In2SiO5 (Cmcm) by hybrid DFT (HSE06) (remark: doubtful: it includes the strain energy of another functional's geometry) => formation energy -1.92 eV/atom
inverse perovskite SnCa3O, (110) biaxial strain, ε = +2.25% by PET-OMat-S+D3(BJ) (machine-learned potential) => volume per atom 22.7 Å³/atom [expt.: unstrained SnCa3O (Pm-3m): volume 22.59 Å³/atom (diffraction)]
AlLu (Pm-3m), +1.6% [001] uniaxial strain by hybrid DFT (HSE06) => theoretical VBM–CBM gap 0.00 eV
ThLi2Rb2O4 (C2/m) by DFT-PBEsol => theoretical smallest direct gap 3.744 eV
RhAgZnH6 (F-43m) by DFT-PBEsol => volume per atom 7.9 Å³/atom
In3Na2BrCl4 (C2/m) by hybrid DFT (HSE06) (remark: doubtful: it includes the strain energy of another functional's geometry) => enthalpy of mixing ΔH_mix from the C2/m end members Na2In3Br5 and Na2In3Cl5 -1.876 meV per atom
NbZr2LaO8 (I-4) by GW (G0W0@r2SCAN) => theoretical VBM–CBM gap 5.30 eV
BaSrTiSeS3 (P21) by DFT-PBEsol (remark: doubtful) => harmonic average of the effective mass of holes over crystal directions 0.943 m_e